Formula	Symmetry	Case	Theory	Remark	Result	experiment
trigonal Ca2H3Br	P-3m1	-	PBEsol	-	calculated band gap E_g 1.38 eV	-
monoclinic Mg2MnIBr5	Cm	FM ordering	vdW-DF2	-	largest local spin magnetic moment μ_spin 4.456 Bohr magnetons	-
LiYO2	P4/nmm	-	rev-vdW-DF2	-	compression modulus 117 GPa	-
tetragonal CrCoFe6	I4/mmm	-	PBEsol	doubtful	compression modulus 220 GPa	-
monoclinic BiO2	C2/c	under biaxial strain of +3% in the (001) plane	GW (G0W0 from r2SCAN)	-	calculated band gap E_g 2.09 eV	unstrained BiO2 (C2/c): band gap 2.0 eV (powder)
trigonal Sr2ScFe3O9	P-3m1	-	CHGNet 0.3.0 (machine-learned potential)	without LO-TO splitting	highest phonon wavenumber at q = 0 (without LO–TO splitting) 558 cm⁻¹	-
TaWNb2S8	P3m1	-	rVV10	-	compression modulus 55 GPa	-
orthorhombic CrNi3Al2	Cmmm	-	SevenNet-0 (machine-learned potential)	without LO-TO splitting	highest phonon wavenumber at q = 0 (without LO–TO splitting) 342 cm⁻¹	-
cubic CoCu3	Pm-3m	-	PET-OMat-S (machine-learned potential)	-	formation enthalpy 0.18 eV/atom	-
tetragonal FePtAuCu	I-4m2	-	LDA	-	formation enthalpy 0.00 eV/atom	-
hexagonal Y3IrAl3SnGe	P-6	+1.5% axial strain in the [11-20] direction	rev-vdW-DF2	-	N(E) within ~0.2 eV of E_F 0.261 states/eV per atom	-
triclinic SrCaTi4O10	P1	under biaxial strain of -2% in the (100) plane	HSE06	-	calculated lowest direct band-gap energy E_dir 4.702 eV; strain energy 6.762 meV atom⁻¹; mean in-plane stress (negative in compression) -4.011 GPa	-